Simulation summary

## Ba2MgS3(110) slab [Pnma]
r2SCAN+rVV10 results
E_surf: 0.8 J/m^2

## HfZr3CN3 [Pm-3m]
r²SCAN results
volume: 12 Å3/atom

## Ca7Cu8NiO16 [Amm2]
HSE06 results
highest magnetic moment on any atom: 1.72 μ_B
μ_0M_s: 0.00 T

## GaAl4As5 [Cmc21]
r2SCAN+rVV10 results
decomposition energy (negative if stable): 5 meV per atom

## TbPt2Sn [P63/mmc], hydrogen at an interstitial site
r²SCAN results
remark: 4f moments left out
single-atom hydrogen binding energy in the host: 0.23 eV
volume change on inserting one H atom: 3.5 Å^3
ΔM_tot of the cell on adding one H atom: 0.00 μ_B

## Hg2Al2S5(11-2) slab [C2]
r²SCAN results
E_surf: 0.4 J/m^2

## Cu3O4 [C2/m]
r²SCAN results
shear modulus: 37 GPa
Young's modulus of elasticity: 101 GPa

## α-silicon nitride(11-20) slab [P31c]
r²SCAN results
remark: may be polar
E_surf: 2.7 J/m^2
experiment: Si3N4 (phase not stated): mean surface energy = 1.8 J/m² (powder, clean, not oxidised)

## CaScAl3O7 [Cc]
HSE06 results
formation energy per atom: -3.2 eV per atom

## Cs4TeO5 [I4]
HSE06 results
calculated smallest direct band-gap energy Eg,dir: 3.62 eV
calculated Eg^SOC: 3.62 eV

## Fe2CoGe [F-43m]
r²SCAN results
highest magnetic moment on any atom: 2.84 μ_B
μ_0M_s: 1.49 T
Fermi-level spin polarization magnitude: 40 %
lowest energy among non-FM spin configurations, referenced to FM: 100 meV per magnetic atom
experiment: saturation moment per atom = 1.35 μB (polycrystal, 5 K, SQUID magnetometry at 5 T)

## Rh6In3SbS4 [P2/m]
HSE06 results
calculated smallest direct band-gap energy Eg,dir: 0.58 eV
calculated Eg^SOC: 0.12 eV
density ρ: 8.18 g/cc
decomposition energy (negative if stable): 3 meV per atom